[BLYP] ordered Ge0.5Si0.5C in R3m (remark: without LO-TO splitting): highest zone-center phonon frequency = 765 cm⁻¹
[DFT (PBEsol)] ScCrH2 in Pmmm (remark: without LO-TO splitting): highest zone-center phonon frequency = 1459 cm⁻¹
[PET-MAD-S 1.6 (machine-learned potential)] CsY2CAs in P4mm (remark: without LO-TO splitting): highest zone-center phonon frequency = 357 cm⁻¹
[MACE-MPA-0 (machine-learned potential)] NaAgS in I4/mmm (remark: without LO-TO splitting): highest zone-center phonon frequency = 332 cm⁻¹
[PET-OMAD-S (machine-learned potential)] YNb in P-6m2 (remark: without LO-TO splitting): highest zone-center phonon frequency = 157 cm⁻¹
[PW91] TaSbO5 in I4mm (remark: without LO-TO splitting): highest zone-center phonon frequency = 958 cm⁻¹
[PET-OMAD-S (machine-learned potential)] In3PAs2 in Imm2 (remark: without LO-TO splitting): highest zone-center phonon frequency = 309 cm⁻¹
[PET-MAD-S 1.6 (machine-learned potential)] Cd2AgAl in F-43m (remark: without LO-TO splitting): highest zone-center phonon frequency = 164 cm⁻¹
[vdW-DF2] cubic BaSnO3 in Pm-3m, under uniaxial strain of +1% in the [111] direction (remark: without LO-TO splitting): highest zone-center phonon frequency = 522 cm⁻¹ [expt.: BaSnO3 (cubic perovskite, Pm-3m): highest zone-centre phonon 723 cm⁻¹ (single crystal, LO3 mode, flux-grown, far-IR spectroscopy)]
[PET-MAD-S 1.6 (machine-learned potential)] AlGaN2 in P3m1, -3% biaxial strain in the (11-20) plane (remark: without LO-TO splitting): highest zone-center phonon frequency = 756 cm⁻¹
[SevenNet-0 (machine-learned potential)] Sb2Se2Te, sheet (remark: without LO-TO splitting): highest zone-center phonon frequency = 174 cm⁻¹
[Stillinger-Weber (force field)] CdZnSSe in P3m1, under uniaxial strain of -1.6% in the [0001] direction (remark: without LO-TO splitting): highest zone-center phonon frequency = 426 cm⁻¹
[DFT (PBEsol)] orthorhombic RuB2, [100] axis strained by -2.4%, remaining dimensions unchanged (remark: without LO-TO splitting): highest zone-center phonon frequency = 870 cm⁻¹
[DFT (PBE)] cubic PbZrO3 in Pm-3m (remark: without LO-TO splitting): highest zone-center phonon frequency = 520 cm⁻¹
[MACE-MPA-0 (machine-learned potential)] Ca2PbZrO6 in Fm-3m (remark: without LO-TO splitting): highest zone-center phonon frequency = 795 cm⁻¹
[Tersoff (force field)] SiGe in R-3m (remark: without LO-TO splitting): highest zone-center phonon frequency = 502 cm⁻¹ [expt.: Si0.5Ge0.5 (diamond-type random alloy, Fd-3m): highest zone-centre phonon 490 cm⁻¹ (film, 300 K, Raman scattering)]
[PET-OMat-S (machine-learned potential)] TaSiC2 in P3m1 (remark: without LO-TO splitting): highest zone-center phonon frequency = 695 cm⁻¹
[MACE-MPA-0 (machine-learned potential)] MnCoTi2O6 in R3 (remark: not the ground state; without LO-TO splitting): highest zone-center phonon frequency = 747 cm⁻¹
[SevenNet-l3i5 (machine-learned potential)] TiTa2NbCo8 in P3m1 (remark: without LO-TO splitting): highest zone-center phonon frequency = 325 cm⁻¹
[GFN1-xTB (tight binding)] ordered Ga0.75Al0.25N in P3m1 (remark: without LO-TO splitting): highest zone-center phonon frequency = 521 cm⁻¹
[SevenNet-l3i5 (machine-learned potential)] NbHg in Pmma (remark: doubtful: it relaxed to a cell whose proportions differ from the given one's by over 8%; without LO-TO splitting): highest zone-center phonon frequency = 186 cm⁻¹
[DFT (PBE)] WS2, sheet, -0.5% uniaxial strain along a shortest lattice vector (remark: without LO-TO splitting): highest zone-center phonon frequency = 423 cm⁻¹
[GFN1-xTB (tight binding)] GaB3N2P2 in P3m1 (remark: without LO-TO splitting): highest zone-center phonon frequency = 960 cm⁻¹
[PET-MAD-S 1.6+D3(BJ) (machine-learned potential)] PtS2 in P-3m1, -1% biaxial strain in the (0001) plane (remark: doubtful: it relaxed to a cell whose proportions differ from the given one's by over 8%; without LO-TO splitting): highest zone-center phonon frequency = 359 cm⁻¹ [expt.: PtS2 (P-3m1): highest zone-centre phonon 343 cm⁻¹ (film, Raman)]
[DFT (PBEsol)] CaMgGe in F-43m, -1% biaxial strain in the (111) plane (remark: without LO-TO splitting): highest zone-center phonon frequency = 231 cm⁻¹
[DFT (PBE)] AuAgHg2 in Fm-3m (remark: without LO-TO splitting): highest zone-center phonon frequency = 92 cm⁻¹
[DFT (PBEsol)] InGaS2, sheet, +1% biaxial strain in its plane (remark: without LO-TO splitting): highest zone-center phonon frequency = 326 cm⁻¹
[MACE-MPA-0 (machine-learned potential)] NbGeO4 in Cmmm (remark: without LO-TO splitting): highest zone-center phonon frequency = 609 cm⁻¹
[SevenNet-0 (machine-learned potential)] KGaF4 in I4/mcm (remark: without LO-TO splitting): highest zone-center phonon frequency = 576 cm⁻¹
[DFT (r2SCAN)] L10 CuNi in P4/mmm (remark: without LO-TO splitting): highest zone-center phonon frequency = 288 cm⁻¹
[DFT (PBEsol)] Sc3Al2InN6 in C2/m (remark: without LO-TO splitting): highest zone-center phonon frequency = 634 cm⁻¹
[SevenNet-l3i5 (machine-learned potential)] Co3NiGeSi3 in R3 (remark: without LO-TO splitting): highest zone-center phonon frequency = 393 cm⁻¹